Calculated properties

With r2SCAN+D3(BJ), we obtain for InAg3O2 (Cmme) (at p = 2 GPa) a DOS within ~0.4 eV of E_F of 0.132 states/eV per atom. With PBEsol, we obtain for ZrVCSi (R3m) a DOS within ~0.2 eV of E_F of 0.693 states/eV per atom, an average band velocity magnitude at E_F of 2.916 10⁵ m/s, a spin polarisation near the Fermi level of 0.09 % and a largest on-site spin moment of 0.228 μ_B. Calculations on BaSrTi2O6 (BST50) (Pm) with PBEsol yield a minimum first-shell coordination distance d_min of Ti of 1.887 Å and a maximum first-shell Ti–neighbour separation r_max of 2.076 Å. Calculations on Mg2TiGeO6 (R3) (+1% (0001) biaxial strain) with MACE-MPA-0 (machine-learned potential) yield an E(ε) − E(0) of 2.516 meV per atom and an average in-plane normal stress (+ tensile, − compressive) of 3.861 GPa. Calculations on HfTaN2 (P-6m2) with PBEsol yield a formation energy of -1.46 eV atom⁻¹. With GLLB-SC, we obtain for W2Mo2S5Se3 (Pm) a hole effective mass (harmonic mean over directions) of 0.811 mₑ. Calculations on rhombohedral aluminum carbide with WC yield an electron band mass of 0.34 mₑ. With PBE+U, we obtain for MgSb2VO6 (R3) a calculated lowest unoccupied minus highest occupied band energy on the Brillouin-zone sampling grid (can exceed the band gap, 0 if smaller than 0.1 eV) of 1.53 eV. Calculations on GeSi3 (R3m) (under biaxial strain of +2% in the (0001) plane, other dimensions fixed) with GW (G₀W₀@PBE) yield a calculated band gap of 0.96 eV. Calculations on PdSb2 (palladium diantimonide) (C2/c) (-1.2% (001) biaxial strain) with PBEsol yield an E(ε) − E(0) of 2.420 meV per atom and an average in-plane normal stress (+ tensile, − compressive) of -1.315 GPa. Calculations on MoWS2Te2 (P-6m2) (+1.5% (0001) biaxial strain) with MACE-MPA-0+D3(BJ) (machine-learned potential) (remark: without LO-TO splitting) yield a highest-frequency Γ mode without LO–TO splitting of 398 cm⁻¹. Calculations on trigonal magnesium bismuthide with LDA (VWN) yield a calculated band gap of 0.00 eV. As measured, Mg3Bi2 (amorphous) has an optical gap of 0.42 eV (film, annealed at 200 K, 40.4 at.% Bi, optical absorption). With PBE, we obtain for ThCr2Si2-type BaPd2As2 (I4/mmm) (with the lattice vectors of BaCu2As2) a mean distance to the closest neighbouring atom of 2.704 Å and a Pd-site bond length averaged over the 4 nearest neighbours of 2.531 Å. With revPBE, we obtain for Pb2ZrTiO6 (PZT 50/50) (P4/mmm) (remark: doubtful) an electron band mass of 0.78 mₑ. Calculations on Co2CrSi Heusler alloy with PET-OMat-S (machine-learned potential) yield a v_L (polycrystal) of 6.662 km/s, a polycrystalline transverse sound velocity of 3.331 km/s and a Debye temperature (elastic) of 497.3 K. Calculations on InGaP2 (P3m1) ([1-100]–[11-20] shear strain: +5.4%) with RPBE yield a lowest zone-centre optic mode frequency (negative when imaginary) of 62.33 cm⁻¹. Calculations on Ga3AlAs4 (P-4m2) (+2% biaxial strain in the (001) plane) with PBE yield a lowest zone-centre optic mode frequency (negative when imaginary) of 66.81 cm⁻¹. Calculations on stannite-type Cu2ZnGeTe4 (under biaxial strain of +2% in the (100) plane, other dimensions fixed) with r2SCAN yield an E(ε) − E(0) of 7.387 meV per atom and an average in-plane normal stress (+ tensile, − compressive) of 2.151 GPa. With HSE06, we obtain for GaInN2 (P3m1) a calculated lowest direct bandgap of 1.561 eV. When In0.5Ga0.5N (alloy, wurtzite, P63mc) is measured, the band gap is 1.75 eV (film, 295 K, optical absorption). With PBEsol, we obtain for GeSi3C (Cm) (+2% biaxial strain in the (001) plane) an average volume per atom of 16.6 Å^3/atom. With PBEsol+D3(BJ), we obtain for InAlSb2 (P3m1) (ε_[11-20] = +2%, uniaxial) (remark: doubtful: the gap is so narrow that the bands may be inverted) a hole effective mass (harmonic mean over directions) of 0.053 mₑ. Calculations on Ga3NP2 (P3m1) with revPBE yield a formation energy of -0.25 eV atom⁻¹. With PBE+D4, we obtain for ZnSiO3 (Cm) (+2% biaxial strain in the (001) plane) an electron band mass of 0.30 mₑ. Calculations on CdMnSe2 (Cm) (+0.8% biaxial strain in the (010) plane) with PET-OMat-S (machine-learned potential) yield an E(ε) − E(0) of 0.685 meV per atom and an average in-plane normal stress (+ tensile, − compressive) of 0.499 GPa.